DFT-PBEsol run on SrHfSn2O6 (strontium hafnium tin oxide) (F-43m, #216) finished: V/N = 13.6 A^3/atom
PET-MAD-S 1.6 (machine-learned potential) run on Cs4Se2TeS3 (P1), P1 order with 75% unlike pairs finished: V/N = 38.4 A^3/atom
PET-OMat-S (machine-learned potential) run on CeFe2Mg3 intermetallic (P6/mmm, #191) finished: V/N = 20.0 A^3/atom
rVV10 run on CBrN (Pmmn), at 1.5 GPa finished: V/N = 19.2 A^3/atom
SevenNet-l3i5 (machine-learned potential) run on HgPb3Se2Te2 (Cmmm) finished: V/N = 31.4 A^3/atom
SCAN run on CsCl-type CaTe finished: V/N = 30.0 A^3/atom; vs experiment: CaTe (Fm-3m): volume = 31.93 Å³/atom (diffraction)
DFT-PBEsol run on Au6CuAl2 (C2/m), +3.6% biaxial strain in the (001) plane finished: V/N = 16.4 A^3/atom
PET-MAD-S 1.6 (machine-learned potential) run on epsilon-NTa (P-62m, #189) finished: V/N = 11.5 A^3/atom; vs experiment: volume = 11.34 Å³/atom (diffraction)
optB86b-vdW run on ZrGe (zirconium germanide) (Pnma, #62), at 8 GPa finished: V/N = 17.9 A^3/atom
OFR2 run on Hg3S2Te2Zn (P3m1, #156), -1.2% biaxial strain in the (0001) plane finished: V/N = 28.0 A^3/atom
r2SCAN+D3(BJ) run on γ-nitrogen (N), at 4 GPa finished: V/N = 14.4 A^3/atom
LAK run on As2SiSn (I-42d, #122) (remark: doubtful: it relaxed to a cell whose proportions differ from the given one's by over 8%) finished: V/N = 26.8 A^3/atom
PET-OMat-S (machine-learned potential) run on Ba3C3N3Rh (P63/m, #176), -1.6% uniaxial strain along [11-20] finished: V/N = 22.2 A^3/atom
HSE06+D3 run on B4CCl6O (R3m, #160) finished: V/N = 23.0 A^3/atom; vs experiment: volume = 22.69 Å³/atom (292 K, diffraction)
DFT-PBEsol run on In3Al2As5 (C2/m) finished: V/N = 20.8 A^3/atom
r2SCAN+D4 run on Mg2Cd3S5 (magnesium cadmium sulfide) (I-4m2, #119) finished: V/N = 24.0 A^3/atom
r2SCAN+D3(BJ) run on IrSnS4 (iridium tin sulfide) (P2/m, #10) finished: V/N = 19.2 A^3/atom
DFT-PBEsol run on Al5N2P2Sb (R3m, #160) finished: V/N = 17.1 A^3/atom
DFT (LDA) run on PdSi2 (palladium silicide) (Pnnm, #58) finished: V/N = 15.3 A^3/atom
PET-MAD-S 1.6 (machine-learned potential) run on PbSnS3 (lead tin sulfide) (Cmcm, #63) finished: V/N = 23.8 A^3/atom
MS-PBEl run on Zr5Cu3 (P4/mmm), +1.5% biaxial strain in the (001) plane finished: V/N = 18.9 A^3/atom
DFT (r2SCAN) run on CaF2 (calcium fluoride) (P63/mmc, #194), at 8 GPa finished: V/N = 11.0 A^3/atom; vs experiment: CaF2 (Fm-3m) at ambient pressure: volume = 13.59 Å³/atom (298 K, diffraction)
MACE-MPA-0 (machine-learned potential) run on Ba2OsAs2 (I4/mmm) finished: V/N = 33.2 A^3/atom
DFT-PBEsol run on Al4As3Sb (P-4m2, #115) finished: V/N = 24.4 A^3/atom
r2SCAN+D3(BJ) run on C28H26N4S4 (P-1), at 1.5 GPa finished: V/N = 9.2 A^3/atom; vs experiment: C28H26N4S4 (P-1) at ambient pressure: volume = 10.55 Å³/atom (133 K, diffraction)
DFT (r2SCAN) run on AsCeORu (P4/nmm, #129) finished: V/N = 17.2 A^3/atom
MACE-MPA-0 (machine-learned potential) run on Al2Cu4In2S6SeTe (P1, #1), at 2 GPa finished: V/N = 21.1 A^3/atom
DFT-PBEsol run on NbAg (P4/mmm) finished: V/N = 16.8 A^3/atom
r2SCAN+D3(BJ) run on C2Cl4N3P (Cmcm, #63), +0.75% biaxial strain in the (010) plane finished: V/N = 19.6 A^3/atom
CHGNet 0.3.0 (machine-learned potential) run on AlO8RbSe2 (P-3m1, #164), at 8 GPa finished: V/N = 13.8 A^3/atom
DFT (r2SCAN) run on TiMoHfO9 (titanium molybdenum hafnium oxide) (P4mm, #99) finished: V/N = 15.1 A^3/atom
DFT-PBEsol run on CsPo (Pbam, #55), +3% biaxial strain in the (001) plane finished: V/N = 46.4 A^3/atom